Computed values

Compound & Symmetry & System & Functional & Volume per atom [Å^3/atom] & observed \\
\hline
Ga & I$\bar{4}$3d & +0.5% biaxial strain in the (111) plane & DFT-PBE & 18.9 & unstrained Ga (Cmcm): volume = 18.68 Å³/atom (257 K, diffraction) \\